First-principles data

Crystal	Symmetry	Case	Method	Remark	Result	lab value
TiV2B6	R-3m	-	DFT-LDA	-	energy of formation -0.91 eV/atom	-
chalcopyrite-type LiPN2	-	-	DFT (PBEsol)	-	theoretical band gap 3.66 eV	-
cubic boron arsenide	F-43m	at 12 GPa	GW (G0W0 from PBE)	-	theoretical band gap 1.70 eV	BAs (zincblende, F-43m) at ambient pressure: band gap 1.83 eV (single crystal, UV-Vis transmission)
HfNiGe	F-43m	-2.4% biaxial strain in the (001) plane	DFT (PBEsol)	-	lowest optical phonon at the zone centre (negative if imaginary) 188.6 cm⁻¹; mean lattice thermal conductivity at 300 K 20.53 W/(m K); lattice thermal conductivity across the c axis at 300 K 21.47 W/(m K); lattice thermal conductivity along the c axis at 300 K 18.66 W/(m K); mean lattice thermal conductivity at 300 K with a single isotope of each element 21.35 W/(m K)	-
RuAl (ruthenium aluminide)	P-6m2	-	WC	-	resistivity times mean free path, ρλ (in the basal plane) 11.70 10⁻¹⁶ Ω m²; resistivity times mean free path, ρλ (along c) 4.731 10⁻¹⁶ Ω m²	-
RbInSe2 (rubidium indium diselenide)	R-3m	-	DFT-LDA	doubtful: it includes the strain energy of another functional's geometry	energy of formation -0.85 eV/atom	-
GaAl2P2As	P3m1	+3% biaxial strain in the (0001) plane, other dimensions held	DFT-LDA	-	hole mass (harmonic mean over directions) 0.242 m_e; energy relative to the unstrained cell 22.62 meV/atom; mean in-plane stress, positive in tension 5.472 GPa	-
YPS4 (yttrium thiophosphate)	I-4	on the lattice of InPS4	DFT (PBEsol)	-	mean distance to the nearest neighbour 2.145 Å; mean distance from the Y site to its 4 nearest neighbours 2.640 Å	-